Simulation summary

Rb$_{2}$AgTaS$_{4}$ (Fddd, No. 70) was studied in HSEsol (remark: without LO-TO splitting), where its top optical phonon equals 441 cm⁻¹.
Within HSEsol, Al$_{2}$SbP (I$\bar{4}$2d, No. 122) (remark: without LO-TO splitting) is found to have a top optical phonon of 430 cm⁻¹.
Within r²SCAN+U, CrTi2O5 (P-1) (remark: without LO-TO splitting) is found to have a top optical phonon of 753 cm⁻¹.
BaCdO$_{2}$ (Pnma, No. 62) was studied in r2SCAN (remark: without LO-TO splitting), where its top optical phonon equals 483 cm⁻¹.
CrP$_{2}$O$_{7}$ (P2$_{1}$, No. 4) was studied in r²SCAN+U (remark: without LO-TO splitting), where its top optical phonon equals 1232 cm⁻¹.
In$_{7}$Te$_{10}$ (R32, No. 155) was studied in r²SCAN+rVV10 (remark: without LO-TO splitting), where its top optical phonon equals 198 cm⁻¹.
Within r2SCAN, AgGaSiO$_{4}$ (R3c, No. 161) (remark: without LO-TO splitting) is found to have a top optical phonon of 1085 cm⁻¹.
Within r²SCAN+U, Li$_{2}$ZnSiO$_{4}$ (Pmn2$_{1}$, No. 31) (remark: without LO-TO splitting) is found to have a top optical phonon of 926 cm⁻¹.
K2CuAs (Cmcm) was studied in HSEsol (remark: without LO-TO splitting), where its top optical phonon equals 283 cm⁻¹.
Within r2SCAN, Mg$_{2}$HgF$_{6}$ (P4$_{2}$/mnm, No. 136) (remark: without LO-TO splitting) is found to have a top optical phonon of 531 cm⁻¹.
Within HSE06, Cd$_{2}$GeO$_{4}$ (Pnma, No. 62) (remark: without LO-TO splitting) is found to have a top optical phonon of 806 cm⁻¹.
Within r²SCANh, K$_{4}$NaTa$_{5}$O$_{15}$ (Pmm2, No. 25) (remark: without LO-TO splitting) is found to have a top optical phonon of 932 cm⁻¹.
Mg$_{2}$Nb$_{2}$VO$_{8}$ (C2/c, No. 15) was studied in r²SCAN+U (remark: without LO-TO splitting), where its top optical phonon equals 812 cm⁻¹.
Within r²SCAN+U, βI-Li$_{2}$CoSiO$_{4}$ (remark: without LO-TO splitting) is found to have a top optical phonon of 1003 cm⁻¹.
Within r²SCAN+rVV10, monoclinic PbNd2Si2Se8 (C2/c) (remark: without LO-TO splitting) is found to have a top optical phonon of 441 cm⁻¹.
ZnS (R3m, No. 160) was studied in B3LYP (remark: without LO-TO splitting), where its top optical phonon equals 330 cm⁻¹. In experiments on ZnS (F-43m), the highest zone-centre phonon is 277 cm⁻¹ (Raman scattering at room temperature).
TlBrCl (Fmm2, No. 42) was studied in HSEsol (remark: without LO-TO splitting), where its top optical phonon equals 284 cm⁻¹.
Within r²SCAN0, Y2MoO6 (C2/c) (remark: without LO-TO splitting) is found to have a top optical phonon of 918 cm⁻¹.
LaBi$_{7}$Ti$_{6}$O$_{24}$ (P1, No. 1) was studied in HSE06 (remark: without LO-TO splitting), where its top optical phonon equals 876 cm⁻¹.
alpha-V2O5 (Pmmn) was studied in r²SCAN+U (remark: without LO-TO splitting), where its top optical phonon equals 1054 cm⁻¹. When it is measured, the highest zone-centre phonon is 992 cm⁻¹ (Raman spectroscopy).
Within r²SCANh, YScN$_{2}$ (R$\bar{3}$m, No. 166) (remark: without LO-TO splitting) is found to have a top optical phonon of 615 cm⁻¹.
yttrium gallium garnet (Y$_{3}$Ga$_{5}$O$_{12}$) was studied in HSE06 (remark: without LO-TO splitting), where its top optical phonon equals 758 cm⁻¹.
B2 AgF was studied in PBE0 (remark: without LO-TO splitting), where its top optical phonon equals 124 cm⁻¹. When AgF (NaCl structure, Fm-3m) is measured, the zone-centre TO phonon is 5.1 THz.
YCu$_{3}$Te$_{3}$ (R$\bar{3}$, No. 148) was studied in r2SCAN (remark: without LO-TO splitting), where its top optical phonon equals 179 cm⁻¹.
Ti$_{3}$GeO$_{8}$ (C222, No. 21) was studied in r2SCAN (remark: without LO-TO splitting), where its top optical phonon equals 827 cm⁻¹.
Within HSE06, Gd6WO12 (R-3) (remark: without LO-TO splitting) is found to have a top optical phonon of 803 cm⁻¹.
Within r²SCAN+rVV10, MgCd3S4 (P-43m) (remark: without LO-TO splitting) is found to have a top optical phonon of 341 cm⁻¹.
Zn$_{5}$SeS$_{4}$ (I$\bar{4}$m2, No. 119) was studied in r²SCANh (remark: without LO-TO splitting), where its top optical phonon equals 337 cm⁻¹.
Na$_{2}$MnGeO$_{4}$ (Pc, No. 7) was studied in r2SCAN (remark: without LO-TO splitting), where its top optical phonon equals 755 cm⁻¹.
Within r²SCAN+U+rVV10, Ba2S3 (I41md) (remark: without LO-TO splitting) is found to have a top optical phonon of 478 cm⁻¹.
Within r2SCAN, Li$_{2}$TiSiO$_{5}$ (P4/nmm, No. 129) (remark: without LO-TO splitting) is found to have a top optical phonon of 1007 cm⁻¹.
Within r²SCANh, Hg$_{2}$SnSiP$_{4}$ (I$\bar{4}$, No. 82) (remark: without LO-TO splitting) is found to have a top optical phonon of 460 cm⁻¹.